| compound | symmetry | system | expt. | functional | remark | V/N [Å³ per atom] |
|---|---|---|---|---|---|---|
| Sc₄TiMnPt₆ | P-3m1, No. 164 | - | - | GGA-PBEsol | - | 16.7 |
| Zr₂S | P6₃/mmc, No. 194 | - | - | DFT-LDA | - | 19.3 |
| Co₃Pt₃Cu | Cm, No. 8 | - | - | EAM (force field) | - | 12.6 |
| MgYNi4 | F-43m | -2% uniaxial strain along [110] | - | GGA-PBEsol | - | 13.6 |
| TiPt7 | I4/mmm | -0.5% biaxial strain in the (001) plane | - | GGA-PBEsol | - | 14.8 |
| TiMn₂Fe₅ | I4/mmm, No. 139 | - | - | SevenNet-l3i5 (machine-learned potential) | - | 11.5 |
| LaCo₄Si | Cmmm, No. 65 | - | - | MACE-MPA-0 (machine-learned potential) | - | 14.4 |
| C14H18Ag2Cl4P2 | C2/m | - | - | rVV10 | - | 12.1 |
| CdHg2Zn2Te5 | R3m | - | - | MACE-MPA-0+D3(BJ) (machine-learned potential) | - | 32.5 |
| CsTaSb₂O₈ | C2/m, No. 12 | - | - | SevenNet-l3i5+D3(BJ) (machine-learned potential) | - | 19.7 |
| W₅Co | Cmmm, No. 65 | ε_[100] = -0.75%, uniaxial | - | PET-OMat-S (machine-learned potential) | - | 15.3 |
| tetragonal Mo₅Si₃ | I4/mcm, No. 140 | ε_[110] = +0.75%, uniaxial | unstrained Mo5Si3 (I4/mcm): volume = 14.17 Å³/atom (diffraction) | r²SCAN | - | 14.3 |
| LaRuIrAsP | C222₁, No. 20 | - | - | PET-MAD-S 1.6 (machine-learned potential) | - | 18.8 |
| Mg₃Sn₂S₃Te₂ | R3m, No. 160 | - | - | PET-OMAD-S (machine-learned potential) | - | 23.0 |
| Mn₅FeCo₆ | Cmmm, No. 65 | - | - | r²SCAN | - | 11.5 |
| C₂₀H₁₀N₂ | P-1, No. 2 | P = 1.5 GPa | C20H10N2 (P-1) at ambient pressure: volume = 10.24 Å³/atom (100 K, diffraction) | r²SCAN+D4 | doubtful: the cell isn't fully relaxed | 9.1 |